Simulation summary

RuFe in Pm-3m by MACE-MPA-0 (machine-learned potential) → V/N 13.0 Å³/atom
vanadium(III) oxybromide, chlorine incorporated on the oxygen sublattice in a sheet, 12.5% Cl substitution by DFT-PBEsol → work function φ 4.95 eV
Si₄GeC₃ in P4̄3m by DFT-PBEsol (remark: doubtful) → density of states within about 0.4 eV of the Fermi energy 0.128 states/eV per atom
Na3ICl2 in C2/c by SevenNet-0 (machine-learned potential) → formation enthalpy -1.68 eV per atom
TaPbSe₂ in P6̄m2, (112̄0) face, 8.5-Å-thick slab by PW91 → theoretical band-gap energy 0.00 eV; vs experiment: bulk TaPbSe2 (P-6m2): band gap 0 eV (a metal, no gap)
ordered Al₀.₇₅In₀.₂₅P₀.₂₅As₀.₇₅ in Pm, neutral phosphorus self-interstitial, cell size N_atoms = 32 by DFT-PBEsol → maximum host-atom displacement 1.145 Å
Co₂FeAl in P4/mmm by DFT-PBE → lowest zone-center optical phonon frequency (negative if imaginary) 204.0 cm^-1
Cd2SSe in P3m1, (11-20) surface, 8.6 Å film by PET-MAD-S 1.6+D3(BJ) (machine-learned potential) → γ_surf 0.47 J/m^2
ditantalum silicide in I4/mcm, (101) face, 9.7-Å-thick slab by DFT-PBE (remark: doubtful: it includes the strain energy of another functional's geometry) → γ_surf 2.71 J/m^2
NiCu2Li in P4/mmm, Ga substituting for Li, 1 in 8 by r²SCAN+rVV10 → substitutional energy -1.26 eV
SrHfC₃N₆ in R3, calcium incorporated on the strontium sublattice, 1 of 4 replaced by DFT-PBE → theoretical largest energy gap near the Fermi level 3.554 eV, theoretical electronic gap between occupied and empty levels 3.554 eV
cobalt aluminide in R3̄m, (101̄0) face, 4.7-Å-thick slab by DFT-PBE → γ_surf 1.52 J/m^2
NbGa₃ in I4/mmm, molybdenum incorporated on the niobium sublattice, 11.1% Mo substitution by DFT-PBEsol → unit cell dimension a 3.769 Å, unit-cell edge length c 8.653 Å, ⟨d⟩ from the doped site to its 12 NNs 2.793 Å, relative change in mean atomic volume -0.500 %
Pb₄SnSe₅ in C2/m, indium incorporated on the lead sublattice (site 1 of 2), 1 of 12 replaced by DFT-PBEsol → substitutional energy 0.44 eV
RuIrGaAl in P4mm, (110) face, 8.5-Å-thick slab by DFT-PBEsol → work function φ 4.94 eV
Hg2STe in P3m1, Ga substituting for Hg (next to 1 S and 3 Te), 1 in 18 by PET-OMat-S (machine-learned potential) → substitutional energy -0.88 eV